DFT results

KNbSe2 (space group P21/m) / r2SCAN+rVV10 / modulus of elasticity in shear: 34 GPa / modulus of elasticity in tension: 86 GPa
rhombohedral As4I2O12Sr3 (space group R-3, rhombohedral) / r2SCAN+rVV10 / modulus of elasticity in shear: 27.5 GPa / modulus of elasticity in tension: 69.4 GPa
cubic magnesium vanadium oxide (MgVO2) (space group Fd-3m, cubic) / r2SCAN+U / modulus of elasticity in shear: 118 GPa / modulus of elasticity in tension: 289 GPa
monoclinic lanthanum copper oxide (La2Cu2O5) (space group Cc, monoclinic) / r2SCAN+U / modulus of elasticity in shear: 51 GPa / modulus of elasticity in tension: 137 GPa
triclinic molybdenum oxide (Mo19O49) (space group P1, triclinic) / r2SCAN+U / modulus of elasticity in shear: 20 GPa / modulus of elasticity in tension: 48 GPa
hexagonal rhodium titanium nitride (RhTi4N3) (space group P63/mmc, hexagonal) / r2SCAN / modulus of elasticity in shear: 97 GPa / modulus of elasticity in tension: 258 GPa
monoclinic copper germanium sulfide (space group Cc, monoclinic) / r2SCAN / modulus of elasticity in shear: 37 GPa / modulus of elasticity in tension: 96 GPa
VMoC2 (space group R-3m) / r2SCAN / modulus of elasticity in shear: 219 GPa / modulus of elasticity in tension: 536 GPa
monoclinic calcium copper oxide (CaCuO2) (space group C2/m, monoclinic) / r2SCAN+U / modulus of elasticity in shear: 60 GPa / modulus of elasticity in tension: 154 GPa
TiV2O4 (space group P63mc) / r2SCAN+U / modulus of elasticity in shear: 61 GPa / modulus of elasticity in tension: 162 GPa
tetragonal thorium manganese germanide (ThMn2Ge2) (space group I4/mmm, tetragonal) / r2SCAN / modulus of elasticity in shear: 64 GPa / modulus of elasticity in tension: 158 GPa
CaY2Te4 (space group P2/m) / r2SCAN+rVV10 / modulus of elasticity in shear: 25 GPa / modulus of elasticity in tension: 60 GPa
orthorhombic gadolinium uranium oxide (Gd2UO6) (space group Immm, orthorhombic) / r2SCAN / modulus of elasticity in shear: 66 GPa / modulus of elasticity in tension: 179 GPa
tetragonal titanium chromium gallium germanide (Ti4CrGa14Ge) (space group I4/m, tetragonal) / PBEsol / modulus of elasticity in shear: 81 GPa / modulus of elasticity in tension: 194 GPa
B2 TiCo (space group Pm-3m), no spin / r2SCAN / modulus of elasticity in shear: 27.4 GPa / modulus of elasticity in tension: 78.6 GPa; vs lab value: TiCo (Pm-3m): shear modulus 54 GPa, Young's modulus 143 GPa
cubic manganese molybdenum nitride (Mn3MoN4) (space group P-43m, cubic) / r2SCAN / modulus of elasticity in shear: 52 GPa / modulus of elasticity in tension: 138 GPa